When Ag4Al (Immm) (at 10 GPa) is calculated with AM05, the mean atomic volume is 15 Å^3/atom.

We ran OFR2 on Ba$_3$GaO (No. 221) and found that its mean atomic volume is 31 Å^3/atom.

We ran PET-OMat-S (machine-learned potential) on TiCu$_2$Ga (No. 225) and found that its mean atomic volume is 14 Å^3/atom.

When BaZnSi2N4 (I-4) is calculated with DFT (PBEsol), the mean atomic volume is 13 Å^3/atom.

We ran r2SCAN meta-GGA on B2 NiMn (No. 221) (+1.5% uniaxial strain along [001]) and found that its mean atomic volume is 12 Å^3/atom. Measurements on unstrained NiMn (Pm-3m) find a volume of 13.23 Å³/atom (diffraction).

We ran GFN1-xTB (tight binding) on B$_4$P$_2$AsSb (No. 160) and found that its mean atomic volume is 13 Å^3/atom.

We ran Tersoff (force field) on SiC (No. 24) (+1% biaxial strain in the (001) plane) (remark: doubtful: it relaxed to a cell whose proportions differ from the given one's by over 8%) and found that its mean atomic volume is 11 Å^3/atom. In experiments on unstrained SiC (R3m), the volume is 10.36 Å³/atom (diffraction).

When Sc$_3$InN$_4$ (No. 65) is calculated with DFT (PBEsol), the mean atomic volume is 12 Å^3/atom.

We ran SG4 on Sr$_4$ZnMg (No. 123) and found that its mean atomic volume is 39 Å^3/atom.

When Sn$_3$Si$_4$C$_3$ (No. 8) is calculated with SG4, the mean atomic volume is 16 Å^3/atom.

When SrPdGe3 (Fmm2) is calculated with DFT-LDA, the mean atomic volume is 20 Å^3/atom.

We ran r2SCAN meta-GGA on Ir$_2$PtNi (No. 119) (-0.75% biaxial strain in the (001) plane) and found that its mean atomic volume is 13 Å^3/atom.

We ran BEEF-vdW on OsB (No. 109) and found that its mean atomic volume is 11 Å^3/atom.

When Na2AgTlBr5Cl (P1) is calculated with DFT (PBEsol), the mean atomic volume is 28 Å^3/atom.

When Cd$_2$SSe (No. 122) is calculated with r2SCAN+D4, the mean atomic volume is 27 Å^3/atom.

We ran DFT (PBEsol) on LuSc3Ti2Co6 (Cm) and found that its mean atomic volume is 14 Å^3/atom.

We ran SevenNet-l3i5 (machine-learned potential) on TaTiZn$_4$ (No. 47) and found that its mean atomic volume is 16 Å^3/atom.

When Cs$_2$HgBr (No. 63) is calculated with PET-MAD-S 1.6 (machine-learned potential), the mean atomic volume is 51 Å^3/atom.

When YScPt (No. 129) is calculated with AM05, the mean atomic volume is 22 Å^3/atom.

When MgO$_2$ (No. 71) is calculated with r2SCAN meta-GGA, the mean atomic volume is 9 Å^3/atom.

When LiScO2 (I41/amd) is calculated with DFT (PBEsol), the mean atomic volume is 10 Å^3/atom.

When Sr$_5$CaAg$_4$Zn$_2$ (No. 12) (at 4 GPa) is calculated with DFT (PBEsol), the mean atomic volume is 25 Å^3/atom.

When Na$_2$HgSiSe$_4$ (No. 121) is calculated with MACE-MPA-0 (machine-learned potential), the mean atomic volume is 29 Å^3/atom.

We ran r2SCAN+rVV10 on CaB2ZrO6 (R-3c) and found that its mean atomic volume is 11 Å^3/atom.

We ran r2SCAN meta-GGA on BaSrAu$_2$Sn (No. 5) and found that its mean atomic volume is 29 Å^3/atom.

When NaBaScWO$_6$ (No. 216) is calculated with DFT (PBEsol), the mean atomic volume is 13 Å^3/atom.

When AgZnVO4 (I-4) (-0.8% biaxial strain in the (100) plane) is calculated with r2SCAN meta-GGA, the mean atomic volume is 15 Å^3/atom.

When CaAuZn2Sn (I4mm) is calculated with SG4, the mean atomic volume is 21 Å^3/atom.

When LuC3O6H3 (R3m) is calculated with SevenNet-0 (machine-learned potential), the mean atomic volume is 9 Å^3/atom.

We ran AM05 on Sr$_2$ScTaO$_6$ (No. 87) and found that its mean atomic volume is 13 Å^3/atom.

We ran HSE12s on Zr6C2O (P-31m) and found that its mean atomic volume is 17 Å^3/atom.

We ran DFT (PBEsol) on Mg3Pd2AuGa3 (P-62m) and found that its mean atomic volume is 17 Å^3/atom.